Computed values

When Cd₄ZnS₂Se₃ (R3m) (-1% (0001) biaxial strain) is calculated with HSE, the calculated band gap is 1.53 eV. When VMoIr6 (Fm-3m) is calculated with PET-OMAD-S (machine-learned potential), the volume is 13.9 Å³ per atom. We ran LDA on Na₂CsH₃ (Immm) and found that its mean electron effective mass is 0.47 electron masses. When ZnV2Ga4 (I4/mmm) (on the lattice of MgV2Ga4) is calculated with AM05, the density of states within about 0.2 eV of the Fermi level is 0.494 states/eV per atom. When LaTiCu2Ga (I-4m2) (on the lattice of LaTiIr2Ga) is calculated with GGA-PBEsol, the resistivity times mean free path, ρλ (along c) is 23.11 10⁻¹⁶ Ω m². We ran SevenNet-l3i5 (machine-learned potential) on VZrSb (I4/mmm) (remark: without LO-TO splitting) and found that its highest zone-center phonon frequency is 275 cm⁻¹. When CrRbSe₂ (I4̄m2) is calculated with SevenNet-0 (machine-learned potential) (remark: doubtful: it relaxed to a cell whose proportions differ from the given one's by over 8%), the volume is 29.5 Å³ per atom. We ran WC on TiV2Au (F-43m) and found that its density of states within about 0.2 eV of the Fermi level is 1.281 states/eV per atom and its mean Fermi velocity is 2.150 10⁵ m/s. We ran r²SCAN on ScTiPd4Al2 (P4/mmm) and found that its calculated band gap is 0.00 eV. Measurements on BiVO4 (monoclinic scheelite (clinobisvanite), C2/c) find a highest zone-centre phonon of 826 cm⁻¹ (powder, Raman spectroscopy). When tetragonal scheelite bismuth vanadium tetraoxide is calculated with HSE (remark: without LO-TO splitting), the highest zone-center phonon frequency is 858 cm⁻¹. When CuNaKAs (Ama2) is calculated with GGA-PBEsol, the volume is 24.0 Å³ per atom. When AuAg₃TeSe (R3) (+1.6% (0001) biaxial strain) is calculated with GGA-PBEsol (remark: without LO-TO splitting), the highest zone-center phonon frequency is 199 cm⁻¹.